Calculated properties

PBE0@PBE run on Mg6S4TeSe (No. 143), -1.2% biaxial strain parallel to (0001) finished: theoretical VBM–CBM gap = 4.30 eV
r2SCAN meta-GGA run on BaPbO3 (Imma), started as Imma (remark: doubtful: it includes the strain energy of another functional's geometry) finished: E_f = -1.96 eV/atom
DFT (PBEsol) run on ZnO (No. 216) finished: atomic volume = 11.8 A^3/atom; vs observed: ZnO (P63mc): volume 11.90 Å³/atom (298 K, diffraction)
DFT-LDA run on InP (No. 166), at 12 gigapascals (remark: doubtful: the gap is so narrow that the bands may be inverted) finished: harmonic mean of the directional hole effective masses = 0.216 m0; vs observed: InP (zincblende, F-43m) at ambient pressure: hole mass 0.6 m_e
LAK run on Zr2CN (No. 166), +0.5% biaxial strain parallel to (0001) finished: density of states N(E) averaged over approximately E_F ± 0.2 eV = 0.233 states/eV per atom, mean Fermi velocity ⟨v_F⟩ = 8.738 10⁵ m/s
DFT (PBE) run on HfS2, free-standing 2D crystal, strained +0.75% along both in-plane axes (remark: without LO-TO splitting) finished: top zone-centre optical mode = 312 cm^-1
DFT (PBEsol) run on InSbPAs (Pmm2), -0.75% biaxial strain in the (010) plane finished: density of states N(E) averaged over approximately E_F ± 0.2 eV = 0.295 states/eV per atom, ΔE vs. the undeformed cell = 0.965 meV atom⁻¹, average of the two in-plane principal stresses (tension taken as positive) = -0.835 GPa
DFT (PBE) run on sulvanite NbCu3S4 (No. 215) finished: E_f = -0.68 eV/atom
DFT (PBE) run on YRbCs2Cl6 (No. 225) (remark: without LO-TO splitting) finished: top zone-centre optical mode = 273 cm^-1
r2SCAN+D3(BJ) run on MoWS2Te2 (No. 8) finished: theoretical VBM–CBM gap = 1.00 eV
DFT (PBEsol) run on willemite-II Si3N4 (No. 220), at 6 gigapascals finished: cell parameter a = 6.410 Å, density = 3.538 g cm⁻³, mean nearest-neighbour (NN) spacing = 1.736 Å, shortest bond length from N to its first coordination sphere = 1.736 Å, longest N–X distance (X = first-shell neighbor) = 1.736 Å, volume change = -2.186 %; vs observed: Si3N4 (β, P63/m) at ambient pressure: density 3.187 g/cm³ (theoretical density from lattice)
rSCAN run on NiReGe (No. 216) finished: density of states N(E) averaged over approximately E_F ± 0.2 eV = 0.545 states/eV per atom, mean Fermi velocity ⟨v_F⟩ = 4.096 10⁵ m/s, spin polarization near E_F = 14.05 %, maximum site-projected spin moment = 1.906 μ_B
DFT-LDA run on zinc-blende AlAs (No. 216) finished: conduction-band effective mass = 0.31 m0; vs observed: electron mass 0.71 m_e (low temperature)
DFT (PBE) run on NiCO3 (No. 167), +0.5% biaxial strain parallel to (0001) finished: atomic volume = 9.3 A^3/atom; vs observed: unstrained NiCO3 (R-3c): volume 8.98 Å³/atom (diffraction)
GFN1-xTB (tight binding) run on PtMoSe4 (P-3m1) (remark: doubtful: it relaxed to a cell whose proportions differ from the given one's by over 8%) finished: lowest optical-branch frequency at the BZ center (negative for an imaginary mode) = 21.45 cm^-1
PBE0 run on normal spinel Mg2SnO4 (Fd-3m) finished: theoretical minimum direct band gap = 4.239 eV
DFT (PBEsol) run on Al2Sn2AgNi (No. 187), cell parameters taken from SbAgSn2Al2 (remark: doubtful) finished: density of states N(E) averaged over approximately E_F ± 0.2 eV = 0.557 states/eV per atom
DFT (PBEsol) run on ZrGeO4 (Pmma) finished: density = 5.072 g cm⁻³, mean nearest-neighbour (NN) spacing = 1.933 Å, cell parameter a = 3.859 Å, b = 3.809 Å, lattice constant c = 10.15 Å, average nearest-neighbor distance at the 5-coordinate Ge site = 1.921 Å
DFT (PBE) run on GaAlAsSb (P3m1) (remark: doubtful) finished: second-order elastic constant C44 = 25.93 GPa, Poisson's ratio (Voigt–Reuss–Hill average) = 0.273, empirically estimated Vickers hardness = 4.232 GPa, polycrystalline P-wave velocity = 4.460 km s⁻¹, aggregate shear-wave velocity V_S = 2.493 km s⁻¹, elastic Debye temperature θ_D = 275.4 K
DFT-LDA run on hexagonal GeSb2Te4 finished: E − E(R3m) = 91.97 meV atom⁻¹
DFT (PBEsol) run on CrMoLi4O8 (No. 38), ε_[010] = -2.4%, uniaxial finished: longest O–X distance (X = first-shell neighbor) = 2.039 Å, mean transverse normal strain = 0.527 %
DFT-LDA run on ordered Sn1.5Si1.5C (No. 156) finished: atomic volume = 17.1 A^3/atom
MACE-MPA-0 (machine-learned potential) run on Mo5PbGe6 (No. 156) finished: lowest optical-branch frequency at the BZ center (negative for an imaginary mode) = 14.65 cm^-1
DFT (PBE) run on MgCd3S2Te2 (P3m1) finished: E_f = -0.68 eV/atom
PET-OMat-S (machine-learned potential) run on Al5B2N7 (R3m) (remark: without LO-TO splitting) finished: top zone-centre optical mode = 1117 cm^-1
PET-MAD-S 1.6 (machine-learned potential) run on Au4MgS6 (No. 166) finished: E_f = -0.28 eV/atom
rev-vdW-DF2 run on MoW3Se4Te4 (No. 6), ε_[100] = -2.4%, uniaxial finished: cell parameter a = 5.760 Å, b = 3.436 Å, lattice constant c = 13.88 Å, density = 8.917 g cm⁻³, mean nearest-neighbour (NN) spacing = 2.593 Å, shortest bond length from Se to its first coordination sphere = 2.524 Å
PBE+D3(BJ) run on AlB7P8 (No. 187) finished: atomic volume = 16.1 A^3/atom
PET-OMat-S (machine-learned potential) run on In3Au (No. 139) finished: E_f = -0.03 eV/atom
DFT (PBEsol) run on AgRu (No. 65) finished: E_f = 0.64 eV/atom
MACE-MPA-0 (machine-learned potential) run on PtCoFe (No. 107) finished: E_f = -0.09 eV/atom
DFT (PBEsol) run on 211 MAX phase AlCr2C finished: density of states N(E) averaged over approximately E_F ± 0.2 eV = 0.809 states/eV per atom